crystal; space group; method; remark; result; measured
zinc cobaltite (ZnCo₂O₄); I4̄; r²SCAN+U; -; "highest magnetic moment on any atom 2.78 μ_B; μ_0M_s 0.00 T; FM stabilisation energy against the most favourable competing order -209 meV per magnetic atom"; -
Ba₂Cr₂V₃O₉; P4/mmm; PBE; -; "highest magnetic moment on any atom 1.31 μ_B; μ_0M_s 0.01 T; absolute value of the spin polarization at E_F 7 %"; -
EuRh₂Cd₂; I4/mmm; r2SCAN; -; "highest magnetic moment on any atom 6.73 μ_B; μ_0M_s 0.73 T; absolute value of the spin polarization at E_F 65 %; FM stabilisation energy against the most favourable competing order 1 meV per magnetic atom"; -
Li4Fe3F12; C2; r²SCAN+U; -; "highest magnetic moment on any atom 4.06 μ_B; μ_0M_s 0.36 T; FM stabilisation energy against the most favourable competing order -30 meV per magnetic atom"; -
Sr₄Fe₃SnO₁₂; Im3̄; PBE; -; "highest magnetic moment on any atom 2.91 μ_B; μ_0M_s 0.57 T; absolute value of the spin polarization at E_F 100 %; FM stabilisation energy against the most favourable competing order 46.3 meV per magnetic atom"; -
Cs₂TcI₅; P4/mmm; r²SCAN+rVV10; -; "highest magnetic moment on any atom 2.90 μ_B; μ_0M_s 0.00 T; FM stabilisation energy against the most favourable competing order -118 meV per magnetic atom"; -
MnSnCl₄; Fdd2; r²SCAN+U+rVV10; -; "highest magnetic moment on any atom 4.48 μ_B; μ_0M_s 0.00 T; FM stabilisation energy against the most favourable competing order -14 meV per magnetic atom"; -
Eu2Zn2S3F2; I-4m2; PBE; -; "highest magnetic moment on any atom 6.66 μ_B; μ_0M_s 0.94 T; absolute value of the spin polarization at E_F 85 %; FM stabilisation energy against the most favourable competing order 0.0 meV per magnetic atom"; -
C15 NpFe2; Fd-3m; r2SCAN; -; "highest magnetic moment on any atom 3.91 μ_B; μ_0M_s 0.02 T; absolute value of the spin polarization at E_F 84 %"; ordered moment 1.1 μB (cubic Laves phase (MgCu2 type), for Fe, neutron diffraction or Mössbauer), saturation moment per atom 0.867 μB (cubic Laves phase (MgCu2 type), magnetization)
heptascandium decachloride (Sc₇Cl₁₀); C2/m; r2SCAN; -; "highest magnetic moment on any atom 0.25 μ_B; μ_0M_s 0.00 T; absolute value of the spin polarization at E_F 0.0 %; FM stabilisation energy against the most favourable competing order -20 meV per magnetic atom"; -
Mn3Al2B3O12; Ia-3d; r²SCAN+U; the magnetic order is undecided; "highest magnetic moment on any atom 3.72 μ_B; μ_0M_s 0.85 T"; -
Li2MnO2F; C2/m; r²SCAN+U; -; "highest magnetic moment on any atom 3.30 μ_B; μ_0M_s 0.00 T; FM stabilisation energy against the most favourable competing order -60 meV per magnetic atom"; -
iron phosphate (FePO₄); C2; r2SCAN; -; "highest magnetic moment on any atom 3.75 μ_B; μ_0M_s 0.00 T; FM stabilisation energy against the most favourable competing order -29 meV per magnetic atom"; FePO4 (Pnma): ordered moment 4.15 μB (for Fe, at 2 K, by neutron diffraction, on a powder)
FeSc₂O₄(OH); P3m1; r2SCAN; -; "highest magnetic moment on any atom 3.64 μ_B; μ_0M_s 0.00 T; FM stabilisation energy against the most favourable competing order -305 meV per magnetic atom"; -
NiMnTeO₆; P4₂nm; r2SCAN; the magnetic order is undecided; "highest magnetic moment on any atom 2.63 μ_B; μ_0M_s 0.63 T; FM stabilisation energy against the most favourable competing order 0.6 meV per magnetic atom"; -
Mn₉Al; Pmc2₁; r2SCAN; -; "highest magnetic moment on any atom 3.77 μ_B; μ_0M_s 0.00 T; absolute value of the spin polarization at E_F 0.0 %; FM stabilisation energy against the most favourable competing order -173 meV per magnetic atom"; -